## Rb4Ge(P2S6)2 [C2/c]
rev-vdW-DF2 results
lattice parameter along the a axis: 12.155 Å
unit-cell parameter b: 7.995 Å
unit cell dimension c: 23.609 Å
β angle: 99.95 degrees

## NaB15 [Imma]
r²SCAN+D3 results
lattice parameter along the a axis: 5.816 Å
unit-cell parameter b: 10.230 Å
unit cell dimension c: 8.392 Å
experiment: a = 5.847, b = 10.298, c = 8.415 Å (diffraction, on the paper's own axes)

## lithium calcium aluminum fluoride (LiCAF)
revPBE results
lattice parameter along the a axis: 5.156 Å
unit cell dimension c: 9.873 Å
experiment: a = 5.008, c = 9.642 Å (diffraction)

## CsSnI3 (cesium tin triiodide) [Pnma]
optB86b-vdW results
remark: it relaxed far from the starting structure
lattice parameter along the a axis: 8.904 Å
unit-cell parameter b: 12.355 Å
unit cell dimension c: 8.269 Å
experiment: a = 10.35, b = 4.763, c = 17.684 Å (300 K, X-ray diffraction, on the paper's own axes)

## Na2MoO4 [Fd-3m]
revPBE results
lattice parameter along the a axis: 9.370 Å
experiment: a = 9.109 Å (298 K, time-of-flight neutron powder diffraction)

## famatinite-type Cu3SbSe4
MS2 results
lattice parameter along the a axis: 5.649 Å
unit cell dimension c: 11.228 Å
experiment: a = 5.645 Å (famatinite)

## LiN3 (lithium azide) [C2/m]
rVV10 results
lattice parameter along the a axis: 5.531 Å
unit-cell parameter b: 3.292 Å
unit cell dimension c: 4.865 Å
β angle: 104.95 degrees
experiment: a = 5.627, b = 3.319, c = 4.979 Å (on the paper's own axes)

## SrBi2O6 [P-31m]
PBE results
lattice parameter along the a axis: 5.638 Å
unit cell dimension c: 5.439 Å
experiment: a = 5.541, c = 5.34 Å (diffraction)

## cubic ZrO2 [Fm-3m]
r2SCAN results
lattice parameter along the a axis: 5.089 Å
experiment: a = 5.07 Å (fluorite)

## α-strontium orthophosphate [R-3m]
PBE0 results
lattice parameter along the a axis: 5.405 Å
unit cell dimension c: 19.806 Å
experiment: a = 5.378, c = 19.754 Å (diffraction)

## BaTi4O9 [Pmmn]
revPBE results
lattice parameter along the a axis: 3.827 Å
unit-cell parameter b: 14.775 Å
unit cell dimension c: 6.456 Å
experiment: a = 3.794, b = 14.527, c = 6.293 Å (on the paper's own axes)

## SrB6 (strontium hexaboride) [Pm-3m]
rev-vdW-DF2 results
lattice parameter along the a axis: 4.182 Å
experiment: a = 4.19 Å (cubic hexaboride)